{"compound": "AgGaSe2", "space_group": "P42/m", "system": "on the lattice of AuGaSe2", "method": "HSE06", "calculated band-gap energy [eV]": 3.4, "observed": "unstrained AgGaSe2 (I-42d): band gap 1.83 eV"}
{"compound": "SnLa2O2", "space_group": "#139", "method": "HSE06", "softest optical mode frequency at q = 0 (negative if unstable) [cm⁻¹]": 64.02}
{"compound": "BiCu2Ba2As", "space_group": "#187", "system": "ordered, space group P-6m2, 50% unlike pairs", "method": "r²SCAN", "formation enthalpy [eV/atom]": -0.8}
{"compound": "Ni6Pd5Mn", "space_group": "#25", "method": "vdW-DF2", "net magnetization [μ_B/atom]": 0.7}
{"compound": "Zn2Mg4Ba3Sb6", "space_group": "#157", "system": "-2.4% strain applied along the [11-20] axis", "method": "M06-SX", "calculated direct band gap [eV]": 1.276}
{"compound": "CaPtP6", "space_group": "C2/m", "method": "GGA-PBEsol", "remark": "doubtful: the gap is so narrow that the bands may be crossed or inverted", "calculated direct band gap [eV]": 0.668}
{"compound": "PtAg2Sr", "space_group": "#63", "method": "PET-OMat-S (machine-learned potential)", "bulk modulus [GPa]": 57}
{"compound": "AgHSe", "space_group": "Cc", "method": "GGA-PBEsol", "calculated direct band gap [eV]": 0.483}
{"compound": "ReSSe", "space_group": "Pm", "method": "r²SCAN", "density of states N(E) averaged over approximately E_F ± 0.4 eV [states/eV per atom]": 0.276}
{"compound": "TiSi", "space_group": "#65", "method": "PBEsol+DMFT", "maximum dynamically screened moment of a d shell in the paramagnetic state [μB]": 0.099, "maximum instantaneous local moment of a d shell [μB]": 1.616, "mass enhancement factor": 1.134}
{"compound": "Ga4In3P4As3", "space_group": "#160", "system": "ε_biax = -4.5% in the (0001) plane", "method": "GGA-PBEsol", "V/N [Å^3/atom]": 22}
{"compound": "Sn3Pd2", "space_group": "#194", "method": "PET-OMat-S (machine-learned potential)", "formation enthalpy [eV/atom]": -0.4}
{"compound": "C2H8N2", "space_group": "P21/c", "method": "DD-RSH-CAM", "calculated direct band gap [eV]": 8.241}
{"compound": "ZnIr4Ca2Si3", "space_group": "#115", "method": "r²SCAN", "V/N [Å^3/atom]": 17}
{"compound": "Ni7Fe3", "space_group": "#12", "system": "ε_biax = +3% in the (001) plane", "method": "HSE06", "net magnetization [μ_B/atom]": 1.6, "observed": "unstrained Fe0.3Ni0.7 (alloy, Fm-3m): saturation moment per atom 1.26 μB (magnetisation)"}
{"compound": "AgRbSiCl6", "space_group": "#149", "system": "pressurized to 4 GPa", "method": "TASK", "calculated band-gap energy [eV]": 4.2}
{"compound": "alpha-B2O3", "space_group": "P3121", "method": "r²SCAN", "effective mass of electrons [m0]": 1.60}
{"compound": "CF4 phase II", "system": "pressurized to 0.5 GPa", "method": "rVV10", "remark": "doubtful: two programs disagree under rVV10", "V/N [Å^3/atom]": 12, "observed": "CF4 (C2/c) at ambient pressure: volume 13.28 Å³/atom (diffraction)"}
{"compound": "V2CSb", "space_group": "#194", "method": "PET-OMat-S (machine-learned potential)", "arithmetic mean of the Voigt and Reuss shear moduli [GPa]": 60.44, "aggregate Young's modulus Y (VRH) [GPa]": 159.5, "C11 [GPa]": 236.9, "C12 [GPa]": 114.2, "C13 [GPa]": 105.0, "C33 [GPa]": 204.6}
{"compound": "As4GeS8", "space_group": "F-43m", "system": "at 4.5 GPa", "method": "r²SCAN", "V/N [Å^3/atom]": 21}
{"compound": "SnKCs2OF5", "space_group": "#107", "system": "-1.6% strain applied along the [110] axis", "method": "HSE06", "calculated direct band gap [eV]": 4.735, "energy relative to the unstrained structure [meV atom⁻¹]": 1.100, "uniaxial stress σ (positive in tension) [GPa]": -0.975}
{"compound": "Co7Mn6", "space_group": "#166", "system": "pressurized to 4 GPa", "method": "PBEsol+DMFT", "calculated band-gap energy [eV]": 0.0}
{"compound": "Sn3TiSSe7", "space_group": "#156", "method": "r2SCAN+D3(BJ)", "mass density [g/cm3]": 5.507, "average nearest-neighbor distance [Å]": 2.649, "length of lattice vector a [Å]": 3.743, "mean distance d_avg of the 6 nearest atoms from the Ti site [Å]": 2.594}
{"compound": "Nb2TaSi6", "space_group": "#1", "method": "r2SCAN+rVV10", "density of states N(E) averaged over approximately E_F ± 0.4 eV [states/eV per atom]": 0.296, "configurational energy (C222 ordering taken as zero) [meV atom⁻¹]": 0.076}